At the rev-vdW-DF2 level, chlorine on the tellurium site (next to 3 Mo) in ordered W<sub>0.5</sub>Mo<sub>0.5</sub>Te<sub>2</sub> (space group No. 187) (substitution level 1/16) shows a substitution energy of -0.14 eV.
According to PBEsol, niobium on the titanium site in TiOsP (space group No. 189) (16.7% Nb substitution) has a N(E) within ~0.4 eV of E<sub>F</sub> of 0.588 states/eV per atom.
At the PBEsol level, ordered W<sub>0.75</sub>Mo<sub>0.25</sub> (space group No. 65) shows a volume of 15.6 Å³ per atom.
In the lab, W (Im-3m) shows a mean surface energy of 2.9 J/m² (crystal-vapor). According to PBEsol, a (1 1 0)-oriented surface of W (11.2 Å thick layer) has a surface energy of 3.62 J m⁻².
At the MACE-MPA-0 (machine-learned potential) level, ordered Al<sub>0.5</sub>Ga<sub>1.5</sub>O<sub>3</sub> (space group No. 8) shows an E<sub>mix</sub> (ref. Ga<sub>2</sub>O<sub>3</sub> and Al<sub>2</sub>O<sub>3</sub>, both C2/m) of 1.060 meV per atom.
At the TPSS level, arsenic on the tin site in ThPdSn (space group No. 216) (25% As substitution) shows a computed largest energy gap near the Fermi level of 0.210 eV and a computed HOMO-LUMO energy gap ΔE<sub>HL</sub> of 0.000 eV.
According to SevenNet-0 (machine-learned potential), Y<sub>2</sub>Sc<sub>4</sub>In<sub>2</sub>CN<sub>7</sub> (space group No. 121) (middle one of the dopant pairs) has a pair interaction energy (negative = attractive) of 0.141 eV.
According to PBEsol, ordered LiSn<sub>0.25</sub>Ge<sub>0.75</sub>NO (space group No. 1) has a mean Ge–neighbor distance (4 nearest neighbors) of 1.840 Å.
According to PBE, ordered In<sub>0.25</sub>Al<sub>0.75</sub>As (space group No. 8) has a computed min. direct gap of 1.260 eV.
At the PBE level, Pt substituting for Co in C15 TaCo2 (space group Fd-3m) (1 in 16) shows a lattice constant a of 6.764 Å, an avg. dopant–NN distance (6 neighbors) of 2.475 Å and a ΔV<sub>atom</sub>/V<sub>atom</sub> of 2.087 %.
According to PBEsol, hafnium on the zirconium site in ordered Zr<sub>0.5</sub>Ti<sub>0.5</sub>C (space group No. 166) (substitution level 1/7) has a N(E) within ~0.4 eV of E<sub>F</sub> of 0.170 states/eV per atom.
At the r2SCAN level, Sc substituting for Ti in a sheet of TiSe2 (8.33% Sc) shows a N(E) within ~0.4 eV of E<sub>F</sub> of 0.143 states/eV per atom.
At the PBE level, a neutral nitrogen vacancy (site 2 of 6) in ordered Ga<sub>0.5</sub>Al<sub>0.5</sub>N (space group No. 8) (24 atoms per supercell) (remark: doubtful) shows a total magnetic moment per cell of 0.291 Bohr magnetons and a max. atomic spin moment m<sub>s</sub> of 0.080 Bohr magnetons.
At the PBEsol level, a neutral Ir vacancy in MoIr3 (space group Pm-3m) (32-atom cell, Ir-rich) shows a defect formation enthalpy ΔH<sub>f</sub> of 2.86 eV.
According to PBE, a neutral carbon vacancy (site 4 of 4) in ZrTa<sub>2</sub>C<sub>3</sub> (space group No. 47) (24 atoms per supercell) has a N(E) within ~0.4 eV of E<sub>F</sub> of 0.268 states/eV per atom.
At the PBEsol level, As substituting for Se (site 1 of 2) in Cd3S2Se (space group Cm) (1 in 6) shows a substitution energy of 2.10 eV.
According to RPBE, a (1 1 0)-oriented surface of Ti<sub>2</sub>HfCN<sub>2</sub> (space group No. 139) (6.6 Å thick layer) has a work function Φ of 2.66 eV.
According to r²SCAN+D3(BJ), BiSb<sub>5</sub>Te<sub>9</sub> (space group No. 8) has a volume of 33.1 Å³ per atom.
According to r²SCAN+rVV10, YScTaNbO<sub>8</sub> (space group No. 3) (remark: doubtful: it includes the strain energy of another functional's geometry) has an E<sub>mix</sub> (ref. YScNb<sub>2</sub>O<sub>8</sub> and YScTa<sub>2</sub>O<sub>8</sub>, both P2) of 0.686 meV per atom.
According to PBEsol, ordered Ge<sub>0.5</sub>Si<sub>0.5</sub>O<sub>2</sub> (space group No. 20) has a volume of 14.6 Å³ per atom.
According to PBE, TiN has a N(E) within ~0.4 eV of E<sub>F</sub> of 0.406 states/eV per atom.
When bulk Sb2SeTe2 (alloy, R-3m) is measured, the band gap is 0.24 eV (300 K, infrared transmission). According to LDA, an ultrathin sheet of Sb<sub>2</sub>SeTe<sub>2</sub> (space group No. 6) (2-layer stack) has a computed energy band gap of 0.32 eV.
At the PBEsol+D3(BJ) level, alpha-Bi shows a N(E) within ~0.2 eV of E<sub>F</sub> of 0.127 states/eV per atom.
According to PET-OMAD-S (machine-learned potential), SnSi4GeC4 (space group Cm) has a Voigt–Reuss–Hill shear modulus of 107.9 GPa, an E<sub>VRH</sub> of 263.8 GPa, a max. Γ phonon freq. (computed cell) of 819.9 cm⁻¹ and an E<sub>mix</sub> (ref. SnSi<sub>4</sub>Ge<sub>5</sub> and SnSi<sub>4</sub>C<sub>5</sub>, both Imm2) of 162.8 meV per atom.
At the LDA level, neutral interstitial tellurium in MoSeTe (space group No. 164) (supercell size: 24 atoms, reference: pure elements) (remark: doubtful: it includes the strain energy of another functional's geometry) shows a defect formation enthalpy ΔH<sub>f</sub> of 2.50 eV.
According to LDA, Pd<sub>3</sub>PtGe<sub>4</sub> (space group No. 6) has a ΔH<sub>f</sub> of -0.53 eV atom⁻¹.
At the PBE level, GeHf<sub>2</sub>O<sub>6</sub> (space group No. 21) shows an effective mass of electrons of 0.64 m_e.
According to rSCAN, ZrNbCN (space group No. 123) has a N(E) within ~0.2 eV of E<sub>F</sub> of 0.359 states/eV per atom and an average electron speed at the Fermi level of 8.112 10⁵ m/s.
At the LDA level, HfZrCN (space group No. 160) shows a N(E) within ~0.4 eV of E<sub>F</sub> of 0.240 states/eV per atom.
Experiment gives GaTa4Se8 (F-43m) a = 10.37 Å (quoted from Ben Yaich et al.). According to PBEsol, GaTa4Se8 (space group F-43m) has a lattice constant a of 10.34 Å, a density ρ of 8.554 g/cm³, a mean NN distance of 2.493 Å and a minimum interatomic distance of 2.441 Å.
At the r2SCAN level, ordered PtCuTe<sub>1.5</sub>S<sub>0.5</sub> (space group No. 139) shows a volume of 19.6 Å³ per atom.
According to PET-OMat-S (machine-learned potential), CuPdSn<sub>8</sub> (space group No. 21) has a ΔH<sub>f</sub> of -0.12 eV atom⁻¹.